monoclinic SrBeF<sub>4</sub> (#14)
functional: HSEsol
computed largest eigenvalue gap in the neighborhood of the Fermi level: 9.745 eV
computed energy of the lowest unoccupied state relative to the highest occupied state: 9.745 eV

orthorhombic TlI<sub>3</sub> (#62)
functional: DFT-HSE06
formation energy per atom: -0.47 eV atom⁻¹

triclinic In<sub>4</sub>Sn<sub>3</sub>O<sub>12</sub> (#1)
functional: MVS
E<sub>onset</sub> (α = 10 μm⁻¹): 3.957 eV
reflectance R at λ = 589 nm: 11.93 %
n(589 nm): 2.055
extinction coefficient at 589 nm: 0.001
n(193 nm): 2.073
extinction coefficient at 193 nm: 0.480

chalcopyrite MgSiP<sub>2</sub> (#122), Zn-on-Mg substitution (ZnMg), substitution level 1/8
functional: DFT-HSE06
computed largest eigenvalue gap in the neighborhood of the Fermi level: 1.997 eV
computed energy of the lowest unoccupied state relative to the highest occupied state: 1.997 eV
expt.: undoped MgSiP2 (chalcopyrite, I-42d): band gap 2.34 eV (UV-vis-NIR transmittance)